First-principles data

| Crystal | Space group | System | lab value | Theory | Average volume per atom [Å^3/atom] |
|---|---|---|---|---|---|
| TiAl3-type Pd3In | I4/mmm | at 5 GPa | - | DFT-PBEsol | 15.2 |
| Rb3BAs2 | C2/c | at 3 GPa | Rb3BAs2 (C2/c) at ambient pressure: volume = 34.62 Å³/atom (diffraction) | PBEsol0 | 29.6 |
| AgZn2InO4 | I-42m | uniaxial [110] strain of -3% | - | DFT-r2SCAN | 13.6 |
| ZrTiTe4 | C2/m | at 3 GPa | - | DFT (LDA) | 25.4 |
| Na2CdSnCl6 | R3 | - | - | PET-MAD-S 1.6 (machine-learned potential) | 26.3 |
| CuIn3P2Te2 | P-4m2 | - | - | DFT-PBEsol | 27.4 |
| CaIn2O4 | P2_1/m | - | - | r2SCAN+D3(BJ) | 13.9 |
| ZrIr2Ni | P4/mmm | - | - | BEEF-vdW | 15.1 |